SCAN run on B11 TiAu, -0.8% [001] uniaxial strain finished: atomic volume = 16.5 Å3/atom; vs measured: unstrained TiAu (Pm-3m): volume 17.23 Å³/atom (diffraction)
MACE-MPA-0 (machine-learned potential) run on CuFeBr2I2 (P1), -1% biaxial strain in the (001) plane finished: atomic volume = 36.7 Å3/atom
HSE06 hybrid DFT run on orthorhombic strontium molybdate(IV), -0.75% [001] uniaxial strain finished: atomic volume = 12.3 Å3/atom
rVV10 run on Hf1 S6 V1 Zr1 (Cm), antiferromagnetic order between adjacent (110) planes finished: atomic volume = 21.3 Å3/atom
rSCAN run on tungsten carbide (WC) (P2₁3) finished: atomic volume = 10.5 Å3/atom; vs measured: WC (P-6m2): volume 10.38 Å³/atom (diffraction)
PET-OMat-S (machine-learned potential) run on Rh2 Sc1 Te2 Yb1 (P4̄m2), (001) plane strained biaxially by -0.5% finished: atomic volume = 21.6 Å3/atom
r²SCAN+D3(BJ) run on S1 Se3 Sn1 Ti1 (Cm) finished: atomic volume = 23.9 Å3/atom
HSE06 hybrid DFT run on Cs3Ag2I (P4/mmm) finished: atomic volume = 49.0 Å3/atom